Calculated properties

rVV10 run on Zr2Re2STe7 (No. 156) finished: theoretical bandgap energy = 0.0 eV
hybrid DFT (HSE06) run on Ba2ZnO3 (No. 71), +2% uniaxial strain along [100] finished: theoretical bandgap energy = 2.1 eV
r2SCAN+D3(BJ) run on C18H12N4 (No. 2), at 1.5 GPa finished: theoretical bandgap energy = 1.5 eV
DFT (r2SCAN) run on Pb2CdSn3S6 (No. 12) finished: theoretical bandgap energy = 0.5 eV
LDA (VWN) run on LaHI2 (No. 160) finished: theoretical bandgap energy = 2.7 eV
DFT-PBEsol run on Sr2TiPt4Ga3 (No. 115) finished: theoretical bandgap energy = 0.0 eV
HSE06+D3(BJ) run on C14H8S2 (No. 14), on the lattice of C14H8Se2 finished: theoretical bandgap energy = 3.5 eV; vs observed: unstrained C14H8S2 (P21/c): optical gap = 3.25 eV (powder, absorption edge in diffuse reflectance)
rev-vdW-DF2 run on BiSb3S2Se2Te2 (No. 8) finished: theoretical bandgap energy = 0.0 eV
N12 run on MgTaIr2 (No. 225) finished: theoretical bandgap energy = 0.0 eV
HSE12s run on TaIrSi (Pnma) finished: theoretical bandgap energy = 0.0 eV
M06-SX run on Pt2Si3 (P63/mmc), at 12 GPa finished: theoretical bandgap energy = 0.0 eV
hybrid DFT (HSE06) run on C6H8Cl2N2Ni (No. 13) finished: theoretical bandgap energy = 3.7 eV